DFT results

[HSE] Li3As in No. 225: volume per atom = 14 A^3/atom [experiment: Li3As (P63/mmc): volume = 16.27 Å³/atom (diffraction)]